Simulation summary

With r2SCAN meta-GGA, we obtain for ordered Sc<sub>0.8</sub>In<sub>0.2</sub>N [R-3m, No. 166] (uniaxially strained by +0.75% along [11-20]) a hole effective mass (harmonic mean over directions) of 0.401 m_e, a strain-induced change in total energy of 0.625 meV atom⁻¹ and an axial stress under uniaxial loading (tensile positive) of 2.652 GPa.

With DFT-LDA, we obtain for ordered Ta<sub>0.5</sub>Nb<sub>0.5</sub>C [R-3m, No. 166] ((0001) plane strained biaxially by -0.5%) a perpendicular strain ε<sub>⊥</sub> along the (0001) normal of 0.384 %.

With TPSS, we obtain for tetragonal PdBi<sub>2</sub> a D(E) averaged from about 0.2 eV below to about 0.2 eV above E<sub>F</sub> of 0.406 states/eV per atom and a mean Fermi speed of 8.786 10⁵ m/s.

Calculations on TiMoSe<sub>2</sub>Te<sub>2</sub> [P3m1, No. 156] with r2SCAN+D3(BJ) yield a cell volume per atom of 24 Å³ per atom.

With DFT (PBE), we obtain for SmCoCu4Cd [R-3m] a lattice constant a of 5.009 Å and a unit cell dimension c of 30.40 Å.

Calculations on Mg<sub>3</sub>CTe [Pm-3m, No. 221] ((001) plane strained biaxially by -1.2%) with DFT (PBEsol) (remark: doubtful) yield a direction-averaged optical dielectric constant of 12.12.

Calculations on wurtzite indium(III) arsenide with DFT (PBEsol) yield a cell volume per atom of 28 Å³ per atom. When InAs (F-43m) is measured, the volume is 27.79 Å³/atom (diffraction).

With DFT (PBEsol), we obtain for spinel cobalt rhodite ((001) plane strained biaxially by +2%) (remark: doubtful: the gap is so narrow that the bands may be inverted) a hole effective mass (harmonic mean over directions) of 1.238 m_e.

With DFT (PBE), we obtain for NaCs<sub>5</sub>Se<sub>3</sub> [P-62m, No. 189] a m<sub>e</sub>* of 0.31 m_e.

With rev-vdW-DF2, we obtain for diphosphorus trioxide (P<sub>2</sub>O<sub>3</sub>) [Fd-3m, No. 227] a cell volume per atom of 17 Å³ per atom. When P2O3 (P21/m) is measured, the volume is 16.60 Å³/atom (diffraction).

Calculations on CaAu2Cd [Fm-3m] with AM05 yield an E<sub>f</sub> of -0.5 eV/atom.

With DFT (PBEsol), we obtain for RbCaI3 [Pnma] a cell volume per atom of 40 Å³ per atom.

Calculations on NaInCl4 [R-3m] (at 3 GPa) with PET-MAD-S 1.6 (machine-learned potential) yield a cell volume per atom of 22 Å³ per atom.

Calculations on HfN [P63/mmc] (started as P63/mmc) with DFT (PBEsol) yield a D(E) averaged from about 0.2 eV below to about 0.2 eV above E<sub>F</sub> of 0.252 states/eV per atom and a mean Fermi speed of 5.122 10⁵ m/s.

Calculations on Al2PSb [R3m] (+1% biaxial strain in the (0001) plane, other dimensions held) with GW (G₀W₀@PBE) yield a computed electronic band gap of 1.1 eV.

Calculations on ferrous sulfide (FeS) [R-3m, No. 166] (with the lattice vectors of MnS) with DFT (PBEsol) yield a mean NN distance of 2.517 Å and an average of the 6 shortest interatomic distances from the Fe site of 2.517 Å.

With PET-OMat-S (machine-learned potential), we obtain for CrNb<sub>4</sub>N<sub>5</sub> [I4/mmm, No. 139] (remark: not the ground state) a modulus of rigidity (Hill average) of 118.3 GPa, an E<sub>VRH</sub> of 310.6 GPa, a C<sub>11</sub> of 448.9 GPa, a C<sub>12</sub> of 284.1 GPa, a C<sub>13</sub> of 138.4 GPa and a C<sub>33</sub> of 485.6 GPa.

Calculations on Hg<sub>3</sub>MgS<sub>3</sub>Se [Pm, No. 6] with DFT (PBE) (remark: doubtful) yield an E<sub>f</sub> of -0.4 eV/atom.

Calculations on CsCuCl3 [C2221] (-1% biaxial strain in the (001) plane) with HSE06 hybrid DFT yield a computed direct gap E<sub>g</sub>,dir of 0.781 eV. In the lab, CsCuCl3 (hexagonal, P6122) shows an optical gap of 2.2 eV (film, 298 K, direct, UV-Vis Tauc plot).

Calculations on PtSn<sub>2</sub>S<sub>4</sub>Se<sub>2</sub> [P3m1, No. 156] (at a pressure of 1 GPa) with PET-OMAD-S+D3(BJ) (machine-learned potential) yield a cell volume per atom of 20 Å³ per atom.

With DFT (PBE), we obtain for gallium(III) nitride (GaN) a minimum optical phonon frequency ω<sub>min</sub> at the Γ point (imaginary modes negative) of 133.5 1/cm.

Calculations on AlScIn<sub>2</sub>N<sub>4</sub> [Cm, No. 8] with PET-OMat-S (machine-learned potential) yield a cell volume per atom of 14 Å³ per atom.

Calculations on ordered Ba<sub>0.5</sub>Sr<sub>0.5</sub>F<sub>2</sub> [R-3m, No. 166] with optB88-vdW yield an incompressibility of 77 GPa.

Calculations on PbSi<sub>3</sub>C<sub>3</sub>Sn [Pmm2, No. 25] with PET-OMAD-S (machine-learned potential) yield a cell volume per atom of 15 Å³ per atom.

With PBE+D3(BJ), we obtain for ordered TiCl<sub>1.5</sub>I<sub>1.5</sub> [Pm, No. 6] (uniaxially strained by +0.75% along [010]) a cell volume per atom of 30 Å³ per atom.

Calculations on ordered Ta<sub>0.5</sub>Nb<sub>0.5</sub>N [C2/m, No. 12] ((001) plane strained biaxially by +3%) with DFT (PBE) yield a computed electronic band gap of 0.0 eV.

Calculations on gold monochloride (AuCl) [P6<sub>3</sub>mc, No. 186] with DFT (PBEsol) (remark: without LO-TO splitting) yield a highest-frequency Γ mode without LO–TO splitting of 311 1/cm.

Calculations on Sn<sub>2</sub>Cu<sub>5</sub>Ag [Pm, No. 6] (uniaxially strained by +1.6% along [001]) with DFT-LDA yield a maximum distance from Sn to its first-shell neighbors of 2.924 Å and a mean ε<sub>trans</sub> of -0.656 %.

With DFT (PBE), we obtain for Cu<sub>2</sub>Co<sub>3</sub> [P3m1, No. 156] ((0001) plane strained biaxially by -1%) a cell volume per atom of 11 Å³ per atom.

Calculations on V<sub>2</sub>O [C222, No. 21] with r2SCAN meta-GGA yield a computed electronic band gap of 0.0 eV.

With LAK, we obtain for TiHf<sub>2</sub>SiO<sub>8</sub> [I-4m2, No. 119] a computed direct gap E<sub>g</sub>,dir of 4.448 eV.

With r2SCAN meta-GGA, we obtain for IrMoGe<sub>2</sub> [P2<sub>1</sub>, No. 4] a mass per unit volume of 11.84 g/cc, a mean NN distance of 2.474 Å, a lattice constant a of 4.934 Å, a cell parameter along the b axis of 4.841 Å, a unit cell dimension c of 5.090 Å and an interaxial angle β in the conventional cell of 90.05 degrees.